According to PBE, RbNa7Co2O6 (C2/m) has an energy of formation of -1.19 eV/atom.
At the r2SCAN level, CaTc₂ intermetallic (P6₃/mmc) shows a volume of 18.2 Å³/atom.
According to r2SCAN, the magnesium osmium fluoride MgOsF₆ (R3̄) has a calculated least direct gap of 0.70 eV.
According to r2SCAN+rVV10, the lithium cerium iodide Li₂CeI₆ (P3̄1m) has an energy of formation of -1.33 eV/atom.
At the r2SCAN level, BeZnSi₂As₄ (I4̄2m) shows an energy of formation of -0.26 eV/atom.
At the r2SCAN level, the calcium ruthenium boride CaRu₄B₄ (P4₂/n) shows a net moment of 0.00 μB/atom.
According to r2SCAN+U, layered lithium chromium oxide (R3̄m) has a calculated band gap of 3.47 eV.
At the r2SCAN level, AlB2-type CaGa2 (P6/mmm) shows an energy of formation of -0.58 eV/atom. Experimentally, CaGa2 (P63/mmc) has a formation enthalpy of -116 kJ/mol (give or take 0.05, at 298 K, by liquid-gallium solution calorimetry).
At the r2SCAN+U level, the magnesium iron oxide MgFeO₃ (R3) shows a largest atomic moment of 3.91 μB, a magnetisation of 0.94 T and a lead of parallel spins over the best other order of 6 meV per magnetic atom.
According to r2SCAN, Zr₃Ti₂Cu₃ intermetallic (P6₃/mcm) has a density of 6.77 g/cm³, an energy above competing phases of 35 meV/atom, a cohesive energy of 4.86 eV/atom and a states at Fermi level of 1.09 per eV per atom.
According to r2SCAN+rVV10, CsTlO2 (P63/mmc) has a net moment of 0.00 μB/atom.
At the r2SCAN+U level, Mn7O8 (Fm-3m) shows a net moment of 0.20 μB/atom.
At the r2SCAN level, cubic Laves phase lanthanum dialuminide (Fd3̄m) shows a density of 4.76 g/cm³, an energy above competing phases of -65 meV/atom, a cohesive energy of 4.25 eV/atom and a states at Fermi level of 0.62 per eV per atom. In the lab, it shows a density of 4.74 g/cm³ (X-ray density).
According to r2SCAN, OsSbAs (P2/m) has a volume of 19.4 Å³/atom.
According to RPBE against the same structure, the magnesium niobium nitride Mg₂NbN₃ (C2/m) (compare: structure) has an energy in RPBE above the lower structure in its try's report of 50 meV per atom.
At the r2SCAN level, Y2PtSi2 (P63/mmc) shows a density of 6.72 g/cm³, an energy above competing phases of 166 meV/atom, a cohesive energy of 5.62 eV/atom and a states at Fermi level of 0.42 per eV per atom.